Task: estimate the WC result for monoclinic Ca₃HfZr₂N₆ (space group C2/m) (remark: doubtful: it includes the strain energy of another functional's geometry).
Answer: mixing energy relative to CaHfN₂ and CaZrN₂ in the R3̄m structure 0.593 meV/atom

In experiments on unstrained Fe3Sn (P63/mmc), the ordered moment is 2.2 μB (for Fe, saturation magnetisation).
Q: What does PBEsol give for D019 Fe₃Sn (space group P6₃/mmc) (ε_[11̄00] = -0.5%, uniaxial)?
A: The density of states within about 0.2 eV of the Fermi energy is 0.639 states/eV per atom, the spin polarization ratio near the Fermi energy is -9.24 %, the highest spin magnetic moment among all atomic sites is 2.241 Bohr magnetons, the strain energy per atom is 0.134 meV/atom and the axial stress under uniaxial loading (tensile positive) is -0.775 GPa.